Calculated properties

HSE06 hybrid DFT gives tetragonal Nb₂WAu₂ (space group I4/mmm) a N(E) within ~0.2 eV of EF of 0.416 states/eV per atom.

DFT (PBEsol) predicts that CsPbI3 (space group Cmcm) has a formation enthalpy of -1.2 eV per atom. As measured, CsPbI3 (Pnma) has a formation enthalpy of -538.9 kJ/mol (solution calorimetry in DMSO).

SCAN predicts that tetragonal SrMo₂Si₂C (space group P4/mmm) ([100]–[001] shear strain: +1.2%) has a N(E) within ~0.2 eV of EF of 0.403 states/eV per atom.

DFT-LDA gives rhombohedral Pb₂SnCl₆ (space group R3̄m) (lattice fixed to that of Pb₂SnBr₆) (remark: doubtful: a control may not isolate what it is meant to, or may not be quite as described) a lowest ω_opt(Γ) (< 0 if imaginary) of 15.23 cm⁻¹.

SOGGA gives monoclinic LuPd (space group P2₁/m) a volume of 20 Å^3/atom. Experimentally, LuPd (Pm-3m) has a volume of 20.04 Å³/atom (diffraction).

r²SCAN0 gives tetragonal GeSiC₂ (space group P4̄m2) (under 10 GPa) a theoretical bandgap energy of 3.2 eV.

GFN1-xTB (tight binding) predicts that trigonal Ga₅AlN₆ (space group P3m1) has a volume of 13 Å^3/atom.

SevenNet-l3i5 (machine-learned potential) predicts that MgCdZnSe2S (space group P1) has a bulk elastic modulus of 50 GPa.

HSE06+D3(BJ) gives rhombohedral SiSbH (space group R3m) a theoretical direct band gap of 2.493 eV.

PBEsol+DMFT gives cubic K₂HfRuO₆ (space group Fm3̄m) (lattice fixed to that of K₂NbRuO₆) a largest lasting magnetic moment of any d shell in the paramagnetic regime of 1.059 μB, a largest instantaneous d-electron local moment of 1.950 μB and a quasiparticle mass enhancement factor m*/mb of 1.895.

optB88-vdW gives rhombohedral CsKLuInCl₆ (space group R3) an electron effective mass m* of 0.96 mₑ.

r2SCAN meta-GGA predicts that SrBiSbSnO6 (space group R3) (remark: doubtful: the cell is unstable against strain in DFT) has a Hill shear modulus of 19.76 GPa, a polycrystalline Young's modulus (Hill) of 48.16 GPa, a C11 of 97.35 GPa, a C12 of 61.54 GPa, a C13 of -1.55 GPa and a C33 of 26.82 GPa.

rMS-RPBEl gives Au2GaAlSe4 (space group I-42m) a theoretical bandgap energy of 0.0 eV.

SG4 predicts that tetragonal BaRhIrSn₂ (space group I4̄m2) has a N(E) within ~0.2 eV of EF of 0.412 states/eV per atom, a Hill shear modulus of 41.87 GPa, a polycrystalline Young's modulus (Hill) of 107.0 GPa, a C11 of 139.4 GPa, a C12 of 63.60 GPa and a C13 of 57.41 GPa.

r²SCAN+D3(BJ) gives trigonal Zr₂SSeTe₂ (space group P3m1) (+1% [112̄0] uniaxial strain) a N(E) within ~0.2 eV of EF of 0.112 states/eV per atom, an energy relative to the unstrained structure of 0.664 meV atom⁻¹ and a uniaxial stress (tension positive) of 0.838 GPa.

r2SCAN meta-GGA predicts that cubic Au₄In₇Cu (space group P4̄3m) (remark: without LO-TO splitting) has a top zone-centre optical mode of 161 cm⁻¹.

PET-OMAD-S (machine-learned potential) gives rhombohedral Y₂O₃ (space group R3̄c) a bulk elastic modulus of 145 GPa. In the lab, Y2O3 (Ia-3) shows a bulk modulus of 149.5 GPa (single crystal, Brillouin scattering).

r²SCAN+SOC gives orthorhombic YRuCu (space group Imma) a formation enthalpy of -0.3 eV per atom.

HSE06 hybrid DFT predicts that trigonal Mg₃CoMn₆O₁₆ (space group P3m1) (remark: not the ground state; doubtful) has a hole conductivity effective mass (directional harmonic mean) of 4.395 mₑ.

PET-MAD-S 1.6 (machine-learned potential) gives monoclinic K₃NaN₄F₂ (space group Cm) a Hill shear modulus of 14.94 GPa, a polycrystalline Young's modulus (Hill) of 38.10 GPa, a Poisson's ratio (Hill) of 0.275, a longitudinal wave velocity of the polycrystalline aggregate of 4.547 km s⁻¹, a transverse acoustic velocity vT in polycrystalline form of 2.534 km s⁻¹ and a ΘD (elastic) of 328.5 K.

DFT (PBEsol) predicts that Ni2AlSi (space group Fm-3m) (on the lattice of Ru2AlSi) has a lowest ω_opt(Γ) (< 0 if imaginary) of 81.47 cm⁻¹.

HSE06+D3(BJ) predicts that TiPt2S3Se3 (space group P3m1) (-4.5% biaxial strain in the (0001) plane, other dimensions held) (remark: doubtful) has a theoretical bandgap energy of 0.3 eV.

MACE-MPA-0 (machine-learned potential) predicts that tetragonal CuGa₂S₄ (space group I4̄) (remark: without LO-TO splitting) has a top zone-centre optical mode of 310 cm⁻¹.

DSH predicts that tetragonal Cs₂K₂OIBr (space group I4mm) has a theoretical direct band gap of 4.563 eV.

PET-OMAD-S+D3(BJ) (machine-learned potential) predicts that InGa3Te3S (space group P3m1) (-1% biaxial strain in the (0001) plane) has a volume of 27 Å^3/atom.

r2SCAN meta-GGA gives Pd5Ag4 (space group I4/mmm) a theoretical bandgap energy of 0.0 eV.

DFT (PBEsol) gives Na3AuSe2 (space group R-3c) (on the lattice of Na3AuS2) a lowest ω_opt(Γ) (< 0 if imaginary) of 48.58 cm⁻¹, a mean clamped-ion dielectric constant of 5.310, a directionally averaged long-wavelength refractive index of 2.304 and a signed birefringence (nε − nω) of 0.624.

vdW-DF2 gives RbLi2As (space group R-3m) a bulk elastic modulus of 19 GPa.

r2SCAN meta-GGA gives tetragonal RuCu₃ (space group I4/mmm) a resistivity–mean free path product in the basal plane of 11.75 10⁻¹⁶ Ω m² and a product of resistivity and electron mean free path along the c direction of 10.46 10⁻¹⁶ Ω m².

DFT (PBEsol) predicts that tetragonal Rb₂KTcO₄ (space group I4̄) has a lowest ω_opt(Γ) (< 0 if imaginary) of 49.81 cm⁻¹.

DFT (PBEsol) gives Li3H3I2ClBr3 (space group Cm) a mean clamped-ion dielectric constant of 3.237 and a directionally averaged long-wavelength refractive index of 1.799.

r²SCAN+rVV10 predicts that tetragonal CoRu₃Pd₄Si₄ (space group I4̄2m) has a N(E) within ~0.4 eV of EF of 0.675 states/eV per atom, a spin polarization near EF of -22.78 % and a largest local spin magnetic moment μ_spin of 1.433 μB.